DFT results

| Crystal | Symmetry | Theory | Result | experiment |
|---|---|---|---|---|
| CaZn7Fe2O10 | Cm | r2SCAN | energy of formation -1.67 eV per atom | - |
| Ca-Zn compound CaZn2 | Imma | r2SCAN | net moment 0.00 μB per atom | - |
| ScW4B5 (scandium tungsten boride) | Cmcm | r2SCAN | net moment 0.00 μB per atom | - |
| ordered Ba0.5Ca0.5Te | P4/nmm | HSE06 | calculated band gap 2.11 eV | - |
| Sr2Sb2O2Se3 | C2/m | r2SCAN | calculated band gap 0.98 eV | Sr2Sb2O2Se3 (P21/c): band gap = 1.72 eV (powder, diffuse reflectance) |
| Li2BaSnS4 (lithium barium tin sulfide) | I-42m | r2SCAN+rVV10 | volume 23.6 Å³ per atom | - |
| gamma-iron oxyhydroxide | Cmcm | r2SCAN | bulk modulus 167 GPa | FeO2H (phase not stated): bulk modulus = 111 GPa |
| Li4Mn2AgAs3 (lithium manganese silver arsenide) | Imm2 | r2SCAN | largest atomic moment 4.01 μB; magnetisation 0.00 T; lead of parallel spins over the best other order -410 meV per magnetic atom | - |